{"compound": "Fe₂Ca₃O₅Cl₂", "space_group": "I4/mmm, No. 139", "measured": "optical gap 2.08 eV (from a direct-gap Tauc fit, at an unstated temperature, by optical absorption), band gap 2.08 eV (ellipsometry)", "method": "GW (G₀W₀@r2SCAN)", "calculated Eg^dir [eV]": 2.65, "calculated SOC-corrected band gap [eV]": 2.61, "renormalisation factor Z at the valence-band maximum": 0.71, "quasi-particle pole strength at the conduction band bottom": 0.64}
{"compound": "TlSrInF6", "space_group": "Imma", "method": "HSE", "calculated Eg^dir [eV]": 5.96, "calculated SOC-corrected band gap [eV]": 5.84, "calculated direct band gap with SOC [eV]": 5.87}
{"compound": "Mo₄Y₃LaO₁₄", "space_group": "P-1, No. 2", "method": "HSE", "calculated Eg^dir [eV]": 1.13}
{"compound": "Mg₄CN₄", "space_group": "Pnma, No. 62", "method": "r²SCAN", "calculated Eg^dir [eV]": 2.54}
{"compound": "C₁₈H₄₈GeSi₄", "space_group": "R3, No. 146", "method": "HSE", "calculated Eg^dir [eV]": 5.93, "calculated SOC-corrected band gap [eV]": 5.81}
{"compound": "NaY2BiO6", "space_group": "R3", "method": "HSE", "calculated Eg^dir [eV]": 3.56, "calculated SOC-corrected band gap [eV]": 3.48, "calculated direct band gap with SOC [eV]": 3.57}
{"compound": "Fr2KGdF6", "space_group": "P-1", "method": "HSE", "calculated Eg^dir [eV]": 7.89, "calculated SOC-corrected band gap [eV]": 7.71}
{"compound": "Rb2Nb3Cl9", "space_group": "C2/m", "method": "HSE", "calculated Eg^dir [eV]": 1.59, "calculated SOC-corrected band gap [eV]": 1.53}
{"compound": "TaMnCuO₆", "space_group": "P4₂nm, No. 102", "method": "HSE", "calculated Eg^dir [eV]": 1.87, "calculated SOC-corrected band gap [eV]": 1.86}
{"compound": "Cs₃TaO₈", "space_group": "I-42m, No. 121", "method": "HSE", "calculated Eg^dir [eV]": 5.58, "calculated SOC-corrected band gap [eV]": 5.41, "calculated direct band gap with SOC [eV]": 5.56}
{"compound": "Mg₃SrCl₈", "space_group": "R-3m, No. 166", "method": "HSE", "calculated Eg^dir [eV]": 6.49, "calculated SOC-corrected band gap [eV]": 6.45}
{"compound": "SnBeN₂", "space_group": "Pna2₁, No. 33", "method": "HSE", "calculated Eg^dir [eV]": 2.56, "calculated SOC-corrected band gap [eV]": 2.56, "calculated direct band gap with SOC [eV]": 2.56}
{"compound": "ZrPuF₆", "space_group": "Fm-3m, No. 225", "method": "HSE", "calculated Eg^dir [eV]": 0.66}
{"compound": "MnRb₃Br₅", "space_group": "I4/mcm, No. 140", "method": "HSE", "calculated Eg^dir [eV]": 4.95}
{"compound": "AlAsTe", "space_group": "Pca2₁, No. 29", "method": "HSE", "calculated Eg^dir [eV]": 1.73, "calculated SOC-corrected band gap [eV]": 0.83, "calculated direct band gap with SOC [eV]": 1.71}
{"compound": "C12H8Br2CoN4", "space_group": "Pnnm", "method": "HSE", "calculated Eg^dir [eV]": 3.21}
{"compound": "C15H14F2N2O", "space_group": "P21212", "method": "r2SCAN+rVV10", "calculated Eg^dir [eV]": 3.97}
{"compound": "CrSc₂K₃Se₆", "space_group": "C2/m, No. 12", "method": "HSE", "calculated Eg^dir [eV]": 2.14}
{"compound": "PuRhAcO₆", "space_group": "P312, No. 149", "method": "r²SCAN", "calculated Eg^dir [eV]": 0.67, "calculated SOC-corrected band gap [eV]": 0.55}
{"compound": "CsSbSe₂", "space_group": "P2₁/c, No. 14", "method": "r2SCAN+rVV10", "calculated Eg^dir [eV]": 1.79, "calculated SOC-corrected band gap [eV]": 1.51}
{"compound": "HfTl₃F₇", "space_group": "R3m, No. 160", "method": "HSE", "calculated Eg^dir [eV]": 4.56, "calculated SOC-corrected band gap [eV]": 4.19, "calculated direct band gap with SOC [eV]": 4.43}
{"compound": "NaOsO4", "space_group": "I41/a", "method": "r²SCAN", "calculated Eg^dir [eV]": 0.78, "calculated SOC-corrected band gap [eV]": 0.40}
{"compound": "CuCaF₄", "space_group": "I4₁/a, No. 88", "method": "r2SCAN+U", "calculated Eg^dir [eV]": 3.50}
{"compound": "MgHg2Cd2Te5", "space_group": "I-4m2", "method": "HSE", "calculated Eg^dir [eV]": 1.05, "calculated SOC-corrected band gap [eV]": 0.76, "calculated direct band gap with SOC [eV]": 0.76}